Benchmark for Cs2HgI4 (P21)

Volume. In the lab it is 50.80 Å³/atom (diffraction). Calculations give 54.68 Å³/atom with DFT-PBE and 47.54 Å³/atom with DFT-PBEsol.